Calculated properties

alpha-aluminum(III) oxide, r2SCAN-optimized structure; evGW0; calculated least direct gap: 9.97 eV; vs experiment: band gap 8.8 eV (α (sapphire))
triclinic thallium antimony disulfide; r²SCANh; calculated least direct gap: 2.24 eV; vs experiment: smallest direct gap 1.69 eV (300 K, reflectivity)
rock-salt LaP (Fm-3m); r²SCAN0; calculated least direct gap: 1.29 eV
RbPSe$_{6}$ (Pca2$_{1}$, no. 29), geometry optimized at the r²SCAN+rVV10 level; r²SCANh; calculated least direct gap: 2.69 eV
Rb2AgVS4 (Fddd); HSE06; calculated least direct gap: 2.55 eV
AlOCl (Pmmn); r²SCAN; calculated least direct gap: 6.90 eV
chrysoberyl (beryllium aluminium oxide), r2SCAN-optimized structure; an optimally tuned hybrid; calculated least direct gap: 10.15 eV; vs experiment: band gap 9.0 eV (single crystal, 300 K, estimate from VUV reflection and luminescence excitation spectra)
Ba3P3O10Cl (Pca21); PBEsol; calculated least direct gap: 5.37 eV
CsDyZnTe$_{3}$ (Cmcm, no. 63); r²SCAN (remark: 4f levels left out); calculated least direct gap: 1.77 eV; vs experiment: band gap 2.12 eV (approximate value)
KSbSe$_{2}$ (P-1, no. 2), geometry optimized at the r²SCAN+rVV10 level; G₀W₀@HSE06; calculated least direct gap: 2.67 eV
delta-NaAsSe$_{2}$; HSE06+D3; calculated least direct gap: 1.62 eV; vs experiment: NaAsSe2 (Pc): optical gap 1.87 eV (roughly, from a Tauc plot that assumes a direct gap, at room temperature, by diffuse reflectance, on a powder)
Ba$_{2}$V$_{2}$Te$_{2}$O$_{11}$ (P2$_{1}$/m, no. 11); HSEsol; calculated least direct gap: 4.64 eV
rubidium hexaiodotellurate(IV) (Fm-3m, no. 225); MS2; calculated least direct gap: 1.77 eV
alpha-anhydrous beryllium sulfate; HSE06+D3; calculated least direct gap: 9.53 eV
CsCl-type thallium monobromide; optB86b-vdW; calculated least direct gap: 1.82 eV; vs experiment: smallest direct gap 3.02 eV (CsCl structure, 4.2 K, X6+ to X6-)
Pb4(BO3)2(SO4) (P21/c); r²SCAN+D4; calculated least direct gap: 3.62 eV; vs experiment: band gap 4.03 eV (monoclinic)